## ordered AlP₀.₂As₀.₄Sb₀.₄ [Cm, no. 8], +2.4% uniaxial deformation along [001], cell otherwise fixed
DFT (PBE) results
calculated band gap: 0.99 eV

## HgB₂TiO₆ [R3̄, no. 148], +0.75% equibiaxial strain in (0001)
SCAN results
calculated band gap: 2.54 eV

## SiO₂ (silica) [I4₁/amd, no. 141]
GLLB-SC results
calculated band gap: 9.38 eV
expt.: SiO2 (quartz, P3121): band gap = 9.0 eV (approximate)

## spinel magnesium indium sulfide
HSE06 hybrid DFT results
calculated band gap: 2.79 eV

## rhombohedral molybdenum disulfide, at 2 GPa
GFN1-xTB (tight binding) results
remark: doubtful: it relaxed to a cell whose proportions differ from the given one's by over 8%
calculated band gap: 1.13 eV

## cubic aluminum arsenide, -2% equibiaxial strain in (001)
LDA (VWN) results
calculated band gap: 1.20 eV
expt.: unstrained AlAs (F-43m): band gap = 2.2 eV (0 K)

## Cs2HF [R-3m], +2.4% uniaxial strain along [0001], other dimensions held
r²SCAN+rVV10 results
calculated band gap: 3.43 eV

## Li8SnO6 [R-3]
HSE06 hybrid DFT results
calculated band gap: 5.84 eV

## ordered Mg₀.₅Zn₀.₅O [P6̄m2, no. 187]
HSE06@PBE results
calculated band gap: 3.00 eV
expt.: Mg0.5Zn0.5O (alloy): band gap = 4.5 eV (film)

## CaZn2P2 [P-3m1]
PBEsol0 results
calculated band gap: 2.07 eV

## Ba₂ZrSnO₆ [P4/mmm, no. 123], -0.5% strain applied along the [100] axis
WC results
calculated band gap: 1.88 eV
expt.: unstrained BaZr0.5Sn0.5O3 (alloy, Pm-3m): band gap = 4.2 eV (UV-vis diffuse reflectance at room temperature)

## GeSi3C6 [Cm], -2.4% biaxial strain in the (010) plane
PBE+D3 results
calculated band gap: 0.00 eV